Simulation summary

Formula & Symmetry & Theory & Calculated band gap [eV] & experiment \\
\hline
LiCaAlF6 & P-31m, trigonal & r2SCAN+rVV10 & 3.34 & LiCaAlF6 (P-31c): optical gap = 11.07 eV (VUV absorption edge at 112 nm) \\